{"compound": "spinel Co2CdO4", "method": "r²SCAN+rVV10", "volumetric mass density [g/cm3]": 6.79, "energy relative to competing phases [meV per atom]": 1, "cohesive energy (E_coh) [eV per atom]": 4.61}
{"compound": "ZrSiTe", "space_group": "#129", "method": "r²SCAN+rVV10", "bulk elastic modulus [GPa]": 53, "experiment": "bulk modulus 40.9 GPa (single crystal, high-pressure single-crystal X-ray diffraction)"}
{"compound": "CoTa5", "space_group": "#65", "method": "r²SCAN", "maximum local magnetic moment [μB]": 1.23, "net magnetization [T]": 0.00, "unsigned degree of spin polarisation at EF [%]": 0.00, "ferromagnetic stabilization energy relative to the lowest competing magnetic order [meV per magnetic atom]": -22}
{"compound": "wurtzite-stannite CdLi2GeS4", "method": "r²SCAN", "shear modulus μ [GPa]": 18, "modulus of elasticity [GPa]": 47}
{"compound": "MoNbB", "space_group": "#63", "method": "r²SCAN", "V/N [Å3/atom]": 13}
{"compound": "Sc3Sb2Se", "space_group": "#164", "method": "r²SCAN", "magnetization M [μ_B/atom]": 0.0}
{"compound": "ordered ZnTe0.25S0.75", "space_group": "#215", "system": "(210) surface", "method": "r²SCAN", "surface formation energy [J m⁻²]": 0.7}
{"compound": "Ga12RhHo4", "space_group": "#229", "method": "r²SCAN", "shear modulus μ [GPa]": 59, "modulus of elasticity [GPa]": 146}
{"compound": "H3O7UV", "space_group": "#14", "method": "HSE", "theoretical smallest valence-to-conduction band separation at the same k-point [eV]": 3.92, "theoretical band gap including spin-orbit coupling [eV]": 3.69}
{"compound": "Ta3Se4", "space_group": "#176", "system": "(10-10) surface", "method": "the study of adsorption in HSE06 (starting from r²SCAN+rVV10's structures)", "ΔE_ads(OH) at the HSE06 level [eV]": -2.50, "ΔE_O* (HSE06) [eV]": -2.57, "difference in adsorption energy (O minus OH) at the HSE06 level [eV]": -0.07}
{"compound": "SnPd3Sc2", "space_group": "#164", "system": "(0001) surface", "method": "r²SCAN", "remark": "on (0001), next to Pd and Sc", "r2SCAN E_act for surface dissociation of CH4 (gas-phase initial state) [eV]": 1.283, "r2SCAN activation energy for dissociation of adsorbed CH4 [eV]": 1.38, "transition-state (TS) energy for CH4 splitting at the r2SCAN level [eV]": 1.28, "EFS(CH4 dissociation, adjacent fragments, r²SCAN) [eV]": 0.24}
{"compound": "Zr6PtPb2", "space_group": "P-62m", "method": "r²SCAN", "volumetric mass density [g/cm3]": 9.41, "energy relative to competing phases [meV per atom]": -13, "cohesive energy (E_coh) [eV per atom]": 5.55, "electronic DOS g(EF) [per eV per atom]": 0.79}
{"compound": "orthorhombic ZrCaO3", "system": "(001) surface", "method": "r²SCAN", "remark": "with the H2O split", "ΔE_ads(H2O) at a metal/metalloid cation site [eV]": -1.75, "ΔΔE_ads(CO − H2O) at a metal/metalloid ion site [eV]": 1.38}
{"compound": "ZrHfO", "space_group": "#14", "system": "(102) surface", "method": "r²SCAN", "surface formation energy [J m⁻²]": 2.0}
{"compound": "Al2Pd3", "space_group": "#139", "system": "(112) surface", "method": "r²SCAN", "work function [eV]": 4.6}
{"compound": "TaHf4N4", "space_group": "#87", "system": "(310) surface", "method": "GGA-PBEsol", "work function [eV]": 2.8}
{"compound": "As3TeSe2", "space_group": "P-3m1", "method": "rev-vdW-DF2", "volumetric mass density [g/cm3]": 5.82, "energy relative to competing phases [meV per atom]": 9, "electronic DOS g(EF) [per eV per atom]": 0.04}
{"compound": "GaPdLu", "space_group": "#62", "method": "r²SCAN", "volumetric mass density [g/cm3]": 10.44, "energy relative to competing phases [meV per atom]": -51, "cohesive energy (E_coh) [eV per atom]": 4.67, "electronic DOS g(EF) [per eV per atom]": 0.50}
{"compound": "ZnMg2As2", "space_group": "#73", "method": "r²SCAN+rVV10", "heat of formation [eV per atom]": -0.6}
{"compound": "Mo3Pr2O12", "space_group": "#15", "method": "HSE", "remark": "4f moments left out", "magnetization M [μ_B/atom]": 0.0}
{"compound": "Y3Pt4Si4", "space_group": "Immm", "system": "(411) surface", "method": "r²SCAN", "work function [eV]": 3.8}
{"compound": "CuTi6N4", "space_group": "R-3m", "method": "r²SCAN", "heat of formation [eV per atom]": -1.4}
{"compound": "Ga2BaTe4", "space_group": "#97", "method": "r²SCAN", "remark": "no self-trapped carrier was found", "self-trapped hole (STH) binding energy [eV]": 0.00}
{"compound": "Nb3BiO9", "space_group": "#11", "method": "r²SCAN", "heat of formation [eV per atom]": -2.6}
{"compound": "AlGaMgO4", "space_group": "#74", "system": "ion: H, by: interstitial, directions: 3", "method": "r²SCAN (on a learned potential's structures, which DFT didn't relax again where its forces were small, with any size correction from that potential's own relaxations)", "3D percolation barrier for interstitial H migration [eV]": 0.495}
{"compound": "ordered Mg0.25Zn0.75O", "space_group": "#31", "system": "(010) surface", "method": "r²SCAN", "remark": "on (010), next to O and Zn", "EFS(H2 dissociation, adjacent fragments, r²SCAN) [eV]": -0.74}
{"compound": "ZnCuS2", "space_group": "#122", "system": "neutral Cu vacancy, Cu-rich", "method": "r²SCAN", "E_f [eV]": 2.4}
{"compound": "Y31ZrAg32", "space_group": "Im-3m", "method": "r²SCAN", "shear modulus μ [GPa]": 31, "modulus of elasticity [GPa]": 81}
{"compound": "SnLa3", "space_group": "#221", "method": "r²SCAN", "shear modulus μ [GPa]": 25, "modulus of elasticity [GPa]": 62}
{"compound": "GdBaCl5", "space_group": "#15", "method": "r²SCAN+U ΔSCF", "Stokes shift ΔS for Ce³⁺ ions [eV]": 0.14}
{"compound": "InScS3", "space_group": "#36", "method": "G0W0 with spin-orbit coupling", "theoretical bandgap energy [eV]": 3.2}
{"compound": "InMg2AgSe4", "space_group": "#8", "system": "H interstitial", "method": "r²SCAN+rVV10, against HSE06's band edges", "deepest defect energy level (above the VBM or below the CBM, whichever is closer) [eV]": 0.10, "EC − ED [eV]": 0.10, "EA − EV [eV]": 1.06, "formation energy of interstitial H⁺ with the Fermi level at the valence band maximum [eV]": 0.68}